First-principles data

crystal; symmetry; system; functional; calculated band gap [eV]; experiment
ordered Mg0.5Cd0.5S; P3m1; -; HSE06@PBE; 3.0; -
MgZnSe2; R3m; -; DFT-PBE; 1.6; -
C16 Al2Cu; -; at 3 GPa; DFT-PBEsol; 0.0; Al2Cu (Al2Cu type, I4/mcm) at ambient pressure: band gap 0 eV (a metal, no gap)
KLiTe (potassium lithium telluride); P4/nmm; at 1 GPa; GW (G0W0@PBEsol); 4.0; -
bcc gold; -; -; WC; 0.0; Au (Fm-3m): band gap 0 eV (a metal, no gap)
YSeH; P-6m2; -; GW (G0W0@PBE); 2.4; -
antifluorite lithium selenide; Fm-3m; at 4 GPa; r2SCAN+SOC; 3.3; -
CaMg2As2 (calcium magnesium arsenide); P-3m1; -; GW (G0W0@PBE); 2.0; -